Calculated properties

- AlNiGe (space group F-43m, #216): r2SCAN+rVV10 formation energy -0.42 eV per atom
- In6Se7 (space group P2_1/m, #11), (101) surface plane: r2SCAN+rVV10 surface energy 0.42 J/m²
- Ru2TaHf (space group Fm-3m, #225): r2SCAN density 14.37 g/cm³, cohesive energy 7.32 eV/atom, states at Fermi level 0.762 per eV per atom
- ordered Mg0.6Hg0.4Se (space group I-4m2, #119), (001) surface plane: r2SCAN+rVV10 semilocal electron affinity 4.71 eV, semilocal ionisation energy 5.68 eV
- Pd6B (space group C2/c, #15), C_i defect: r2SCAN binding energy of one added C atom -1.12 eV, volume that one added C atom takes up 8.1 Å³, change of the cell's net moment with one C atom added 0.00 μB
- GeTe2O6 (space group P2_1/c, #14), (011) surface plane: r2SCAN+rVV10 semilocal electron affinity 2.40 eV, semilocal ionisation energy 6.80 eV
- CsSbTeO6 (space group Imma, #74): HSE06 magnetic moment 0.00 μB per atom
- GaPSe2S2 (space group P2_1/c, #14): r2SCAN+rVV10 formation energy -0.42 eV per atom
- Ga3Cu2Y (space group C2/m, #12): r2SCAN+rVV10 magnetic moment 0.00 μB per atom
- TaTl3Se4 (space group I-43m, #217): G0W0@r2SCAN (with r2SCAN's spin-orbit coupling added) calculated least direct gap by G0W0 with spin-orbit coupling 2.76 eV, calculated excess of the least direct gap over the band gap by G0W0 with spin-orbit coupling 0.00 eV
- SnAlAgS4 (space group I-4, #82): r2SCANh volume 24.1 Å³ per atom
- MgNb2O6 (space group Pbcn): a hybrid's calculation of manganese's light (HSE06 ΔSCF on r2SCAN+U's structure, scaled to measurement) energy of Mn²⁺'s emission 1.728 eV
- Al2Ca3O6 (space group R-3, #148): r2SCAN+rVV10 density 3.00 g/cm³, energy above competing phases 91 meV/atom, cohesive energy 6.10 eV/atom; vs measured: Al2Ca3O6 (β, Pa-3): density = 3.04 g/cm³
- FeSbO4 (space group Cmmm): r2SCAN+U magnetic moment 0.00 μB per atom
- BiSn8Be7As16 (space group I-4, #82): r2SCAN magnetic moment 0.00 μB per atom
- Pb2Y4C (space group I4/mmm, #139): r2SCAN volume 26.6 Å³ per atom